We ran r²SCAN+U on CaCo3(P2O7)2 (P2_1/c) and found that its V/N is 11.3 Å³ per atom.

When CoSnAs (P2_1/c) is calculated with r²SCAN+rVV10, the V/N is 17.7 Å³ per atom.

When AgCuSe2 (P4_2/ncm) is calculated with r2SCAN, the V/N is 26.0 Å³ per atom.

When L12 DyAl3 is calculated with r2SCAN, the V/N is 18.9 Å³ per atom.

We ran r2SCAN on CaCu9Sn4 (I4/mcm) and found that its V/N is 16.2 Å³ per atom.

When Sr4Ag3Cd (Pmm2) is calculated with r2SCAN, the V/N is 32.6 Å³ per atom.

We ran PBEsol on CuGeSiP3 (Cm) and found that its V/N is 18.3 Å³ per atom.

When Li3Rh2Bi2 (R-3m) is calculated with r2SCAN, the V/N is 17.6 Å³ per atom.

Experiment gives WS2 (P63/mmc) a volume of 17.68 Å³/atom (diffraction). When WS2 (P6_3/mmc) is calculated with HSE06+D3, the V/N is 16.8 Å³ per atom.

We ran r2SCAN on Lu2Ir3Si5 (Ibam) and found that its V/N is 16.1 Å³ per atom.

We ran HSE06+D3 on Ag2ZnP2S6 (C2/c) and found that its V/N is 19.6 Å³ per atom.

When LaRhAs (I41md) is measured, the volume is 21.84 Å³/atom (diffraction). When LaRhAs (I4_1md) is calculated with r2SCAN, the V/N is 22.0 Å³ per atom.

We ran r²SCAN+D4 on AgHg2F3 (C2/m) and found that its V/N is 16.8 Å³ per atom.

We ran PBEsol on PtSbTe (P2_13) and found that its V/N is 23.3 Å³ per atom.

When Pb3GeO5 (P21) is measured, the volume is 16.69 Å³/atom (diffraction). We ran HSE06 on Pb3GeO5 (P2_1) and found that its V/N is 17.9 Å³ per atom.

When YScSe2 (R-3m) is calculated with r²SCANh, the V/N is 22.0 Å³ per atom.